Simulation summary

Within HSE06, rhombohedral Pt3Si2S6 [No. 166] is found to have a calculated energy band gap of 2.80 eV.
rhombohedral Na4CdP2 [No. 166] was studied in r²SCAN, where its ΔHf equals -0.46 eV atom⁻¹.
monoclinic Mg2Ta7H11 [No. 8] was studied in r²SCAN, where its volume equals 9.5 Å³ per atom.
Within r2SCAN0, Li2BeF4 [Pbam] is found to have a volume of 7.8 Å³ per atom. In experiments on Li2BeF4 (R-3), the volume is 10.82 Å³/atom (diffraction).
Within r2SCAN+U+rVV10, WICl2 [Cmcm] is found to have a calculated minimum direct energy gap of 2.93 eV.
cubic TaVMn2 [No. 225] was studied in r²SCAN, where its shear modulus of elasticity equals 121.2 GPa and its tensile modulus equals 313 GPa.
Within r²SCAN, KFeCr2O8 [C2/m] is found to have a ΔHf of -1.89 eV atom⁻¹.
Na3Sc2V3O12 garnet was studied in r²SCAN, where its ΔHf equals -2.89 eV atom⁻¹.